Calculated properties

r2SCAN predicts that orthorhombic Cr1 Mn1 Re1 Ta4 W1 [Pmm2] (superlattice with a 3 + 3 repeat) has an energy of formation of -0.14 eV per atom. PBEsol predicts that monoclinic Al1 As4 Ga2 In1 [Pc] (superlattice with a 2 + 2 repeat) (remark: doubtful: the gap is so narrow that the bands may be inverted) has a hole mass (harmonic mean over directions) of 0.068 m_e. PBEsol gives trigonal C1 Nb1 Ti1 [P-3m1] (superlattice with a 4 + 4 repeat) a density of states within about 0.4 eV of the Fermi level of 0.748 states/eV per atom. PET-MAD-S 1.6 (machine-learned potential) predicts that hexagonal Bi2 Ge1 Hf3 Zr3 [P-6] (superlattice with a 1 + 1 repeat) has a bulk modulus of 102 GPa. r2SCAN predicts that monoclinic Al1 Ga1 Zn2 [C2/m] has a density of states within about 0.4 eV of the Fermi level of 0.289 states/eV per atom. rev-vdW-DF2 gives orthorhombic Ag3 Sn1 [Imm2] (remark: doubtful: it includes the strain energy of another functional's geometry) an energy of formation of 0.01 eV per atom. Experiment gives Ag3 Sn1 (Pmmn) a formation enthalpy of -18.76 kJ/mol, or -0.04862 eV/atom (298.15 K, solid-state EMF at 327-427 K). PBEsol gives BiInO3 [P63/mmc] an energy of formation of -1.36 eV per atom. r2SCAN gives In2SbAs [P4/mmm] (1 + 1 superlattice) a bulk modulus of 62 GPa. r2SCAN predicts that trigonal Bi1 Ca1 H1 Zn1 [P3m1] has a mean electron mass of 0.22 electron masses. GFN1-xTB (tight binding) gives 1T-NbSe2 [P-3m1] a theoretical band gap of 0.00 eV. Measurements on NbSe2 (P63/mmc) find a band gap of 0 eV (a metal, no gap). PET-OMat-S (machine-learned potential) predicts that tetragonal Mn2 Ni2 Pt1 [P4/n] (superlattice with a 2 + 2 repeat) has a volume of 11.7 Å³ per atom. PBEsol gives rock-salt CdTe [Fm-3m] a volume of 27.0 Å³ per atom. In experiments on CdTe (F-43m), the volume is 34.01 Å³/atom (diffraction). PET-OMat-S (machine-learned potential) gives tetragonal Fe2 Pd1 Pt1 Si2 [P4mm] a volume of 13.2 Å³ per atom. SCAN0 predicts that rhombohedral As2 Au3 Cs1 Rb2 [R-3m] has a theoretical band gap of 2.64 eV. r2SCAN+D3(BJ) gives a 2D sheet of Sc2 Se3 an electron affinity of 4.87 eV. LAK gives tetragonal Pd1 Pt1 Sb2 Yb2 [P-4m2] (superlattice with a 1 + 1 repeat) an energy of formation of -1.02 eV per atom.